Computed values

formula	symmetry	case	theory	remark	result	measured
orthorhombic tridymite (SiO₂)	C222₁	+1.6% uniaxial strain parallel to [100]	GGA-PBE	-	volume 16 Å³ per atom	unstrained SiO2 (C2221): volume = 15.08 Å³/atom (diffraction)
CdZn₂Se₃	P3m1	+0.5% uniaxial strain parallel to [112̄0]	r²SCAN	-	calculated band gap 1.3 eV	-
Sn2GeSe3	P-3m1	+3% biaxial strain in the (10-10) plane	HSE06	-	calculated band gap 0.0 eV	-
AlBAsSb	R3m	-	PBE+D3(BJ)	-	volume 21 Å³ per atom	-
CsRbCl2	P-3m1	-	B3PW91	-	calculated smallest direct gap 6.792 eV	-
CeHf₃Si₄	Pm	-0.5% uniaxial strain parallel to [100]	r²SCAN	doubtful	density of states within about 0.2 eV of the Fermi level 0.566 states/eV per atom	-
SnSiO₄	P2	-	GGA-PBEsol	-	calculated band gap 2.7 eV	-
CdSnO3	R32	-	SevenNet-l3i5 (machine-learned potential)	-	bulk modulus 138 GPa	CdSnO3 (phase not stated): bulk modulus = 185 GPa
Al2PSb	R3m	+1.6% biaxial strain in the (0001) plane	GGA-PBE	without LO-TO splitting	highest zone-center phonon frequency 401 cm⁻¹	-
epsilon-InSe	P6̄m2	-	CHGNet 0.3.0+D3(BJ) (machine-learned potential)	without LO-TO splitting	highest zone-center phonon frequency 167 cm⁻¹	highest zone-centre phonon = 226 cm⁻¹ (Raman scattering)
Nb₃TiO₈	C222	-	BLYP	doubtful: it includes the strain energy of another functional's geometry	formation energy -2.7 eV per atom	-
MgZnO₂	P6̄m2	-0.8% uniaxial strain parallel to [0001]	PET-OMAD-S (machine-learned potential)	-	energy relative to the unstrained cell 0.369 meV/atom; uniaxial stress, positive in tension -1.353 GPa	-
SnTiMoTe₆	Cm	(001) plane strained biaxially by -0.5%	LDA	-	density of states within about 0.2 eV of the Fermi level 0.507 states/eV per atom	-
Fe₆PtNi	P4/mmm	(001) plane strained biaxially by -2%	PET-OMat-S (machine-learned potential)	doubtful: it relaxed to a cell whose proportions differ from the given one's by over 8%	energy relative to the unstrained cell 2.167 meV/atom; mean in-plane stress, positive in tension -1.214 GPa	-
CdMn₄S₅	R3̄m	-	GGA-PBEsol	-	density of states within about 0.2 eV of the Fermi level 0.468 states/eV per atom; spin polarisation near the Fermi level -18.41 %; largest spin moment on one atom 3.910 μB	-
BaFe2PbO6	P4/mmm	-	GGA-PBE	-	formation energy -1.5 eV per atom	-